- La2Mo3O12 [C2/c]: HSE06 hybrid DFT calculated smallest direct gap 5.26 eV, crystallographic density Dx 4.82 g/cm3, energy relative to competing phases 21 meV per atom [lab value: band gap 3.6 eV (crystalline La2Mo3O12 with isolated MoO4 tetrahedra, powder, diffuse reflectance), density 4.77 g/cm³ (given as specific gravity)]
- BaAu₂GeS₄ [I222]: r²SCAN, averaged at 300 K, over all directions average effective mass of holes 0.58 m0
- (112̄1)-oriented intermetallic MoAl₂ surface [P6₂22]: r2SCAN meta-GGA E_vac − EF 4.53 eV
- Sb₂O₃F₃ [R32]: r2SCAN meta-GGA modulus of rigidity (G) 43 GPa, Young's modulus (Y) 98 GPa